Computed values

| compound | symmetry | case | theory | remark | top optical phonon [cm⁻¹] | observed |
|---|---|---|---|---|---|---|
| LaP2O4I | P4/mmm | - | DFT-PBEsol | doubtful; without LO-TO splitting | 488 | - |
| RbNa2LaI6 | R3 | - | DFT-PBEsol | without LO-TO splitting | 152 | - |
| RbAgF2 | R-3m | - | DFT (LDA) | without LO-TO splitting | 512 | - |
| In3SbTe2 | Immm | - | DFT-PBEsol | without LO-TO splitting | 129 | - |
| ScZr2N2 | Immm | - | MACE-MPA-0 (machine-learned potential) | without LO-TO splitting | 470 | - |
| BaMgIn3 | I-4m2 | -0.5% biaxial strain in the (001) plane | DFT-HSE06 | without LO-TO splitting | 194 | - |
| Zr2AgAl2 | P4/mbm | - | EAM (force field) | doubtful: it relaxed to a cell whose proportions differ from the given one's by over 8%; without LO-TO splitting | 328 | - |
| Na4Be4AsP3 | Imm2 | - | PET-MAD-S 1.6 (machine-learned potential) | without LO-TO splitting | 666 | - |
| HfV2C2 | R-3m | - | PET-MAD-S 1.6 (machine-learned potential) | without LO-TO splitting | 622 | - |
| Pt2Se2ClF3 | P1 | - | rVV10 | without LO-TO splitting | 404 | - |
| Pb4MgS5 | R-3m | external pressure of 0.5 GPa | DFT-r2SCAN | without LO-TO splitting | 287 | - |
| Mg2Y2LuIn | P-3m1 | (0001) plane strained biaxially by -0.75% | DFT-PBEsol | without LO-TO splitting | 237 | - |
| MgZn3Se2Te2 | P3m1 | (0001) plane strained biaxially by -3.6% | DFT-PBEsol | without LO-TO splitting | 322 | - |
| V2In | I4/mmm | - | PET-OMAD-S (machine-learned potential) | without LO-TO splitting | 277 | - |
| CaZnGa3 | I-4m2 | - | PET-MAD-S 1.6 (machine-learned potential) | without LO-TO splitting | 245 | - |
| Ti5Pt3 | P-4m2 | - | PET-OMat-S (machine-learned potential) | without LO-TO splitting | 339 | - |
| BaCaPd2Al4 | Amm2 | - | PET-OMAD-S (machine-learned potential) | without LO-TO splitting | 327 | - |
| WPdNi4 | F-43m | - | DFT-PBEsol | without LO-TO splitting | 455 | - |
| NbPdPt | Imm2 | at the lattice parameters of NbCoPd | DFT-r2SCAN | doubtful: differences from other cells or methods may come from unequal k-meshes, smearings or other settings; without LO-TO splitting | 225 | - |
| Cu3Au-type Mn3Ge | - | - | DFT-r2SCAN | without LO-TO splitting | 263 | - |
| In2B2PSb3 | P3m1 | - | DFT-PBEsol | without LO-TO splitting | 634 | - |
| HgGa4Sb4Te | R3m | -1% axial strain in the [11-20] direction | DFT-r2SCAN | without LO-TO splitting | 223 | - |
| B2 CoSi | - | (001) plane strained biaxially by -1.5% | DFT-r2SCAN | without LO-TO splitting | 304 | unstrained CoSi (B20 cubic, P213): highest zone-centre phonon 423.4 cm⁻¹ (single crystal, 40 K, inelastic neutron scattering) |
| Pb3SnS4 | Amm2 | (001) plane strained biaxially by +1.6% | r2SCAN+rVV10 | without LO-TO splitting | 267 | - |